DFT results

formula & space group & case & theory & remark & result & measured \\
\hline
B2NP & P-6m2 & at 3 GPa & GFN1-xTB (tight binding) & doubtful: it relaxed to a cell whose proportions differ from the given one's by over 8% & cell volume per atom 11 Å3/atom & - \\
ZnCd$_7$Se$_8$ & P3m1 & - & GGA-PBEsol & - & length of lattice vector a 4.262 Å; cell length c 27.98 Å; calculated density 5.599 g/cm³; average nearest-neighbor distance 2.599 Å & - \\
SnGeSi$_8$C$_{10}$ & Pm & [001]–[010] shear strain: +5.4% & GFN1-xTB (tight binding) & - & m$_e$* 0.54 mₑ & - \\
MnP-type NiSi & Pnma & -1.6% biaxial strain in the (001) plane & GGA-PBEsol & - & DOS near E$_F$ (about ±0.2 eV) 0.279 states/eV per atom; strain-induced change in total energy 6.457 meV/atom; average in-plane stress (tensile positive) -5.346 GPa & - \\
PtNiGeSi & P21 & -2.25% uniaxial strain along [100] & PET-OMat-S (machine-learned potential) & - & cell volume per atom 14 Å3/atom & - \\
L10 PtNi & P4/mmm & AFM, alternating (110) planes & r²SCAN & - & DOS near E$_F$ (about ±0.4 eV) 1.144 states/eV per atom; max. atomic spin moment m$_s$ 0.742 μB & Ni0.5Pt0.5 (alloy, Fm-3m): ordered moment 0.28 μB (for Ni, magnetic diffuse neutron scattering) \\
Nb$_3$Ta$_3$C$_2$N$_4$ & Pm & (010) plane strained biaxially by -1.5%, remaining dimensions unchanged & PET-OMat-S (machine-learned potential) & - & strain-induced change in total energy 11.79 meV/atom; average in-plane stress (tensile positive) -10.84 GPa & - \\
LuYLa$_2$O$_6$ & P3m1 & - & GGA-PBE & - & cell volume per atom 15 Å3/atom & - \\
Cd$_2$SSe & P3m1 & - & HSE06@PBE & - & calculated minimum vertical band gap 1.454 eV & - \\
monoclinic indium monoselenide & - & - & PET-OMAD-S+D3(BJ) (machine-learned potential) & - & cell volume per atom 24 Å3/atom & - \\
Al$_2$PtRh & P4/mmm & biaxial ε$_∥$ = -0.75%, (001) plane & GGA-PBEsol & - & DOS near E$_F$ (about ±0.2 eV) 0.424 states/eV per atom; ⟨v$_F$⟩ 5.588 10⁵ m/s; strain-induced change in total energy 1.724 meV/atom; average in-plane stress (tensile positive) -2.640 GPa & - \\
Ti$_2$ZrHfN$_4$ & Cmmm & - & PW91 & - & cell volume per atom 11 Å3/atom & - \\
MnLaSi$_2$ & Cmcm & biaxial ε$_∥$ = -1%, (100) plane & PET-OMat-S (machine-learned potential) & - & cell volume per atom 18 Å3/atom & unstrained MnLaSi2 (Cmcm): volume 18.86 Å³/atom (293 K, diffraction) \\
NbW$_3$Se$_2$Te$_6$ & Pm & - & PBE+D3(BJ) & - & calculated density 9.171 g/cm³; average nearest-neighbor distance 2.659 Å; length of lattice vector a 6.342 Å; lattice constant b 3.427 Å; cell length c 13.06 Å; lattice parameter β (conventional cell) 90.07 deg & - \\
MoTa$_2$HfC$_4$ & R3m & uniaxial strain ε = -3% along [1$\bar{1}$00] & r²SCAN & - & length of lattice vector a 3.101 Å; cell length c 31.27 Å; calculated density 12.86 g/cm³; average nearest-neighbor distance 2.197 Å; shortest Hf nearest-neighbour distance 2.242 Å; longest Hf bond length in the first coordination shell 2.285 Å & - \\
Sb$_3$AlN$_3$As & P3m1 & - & r²SCAN & doubtful & DOS near E$_F$ (about ±0.2 eV) 0.290 states/eV per atom & - \\